Benchmark for Gd4BC2Br3 (P21/m)

Volume. Calculations give 21.42 Å³/atom with DFT-r2SCAN. Experiment gives 21.02 Å³/atom (diffraction).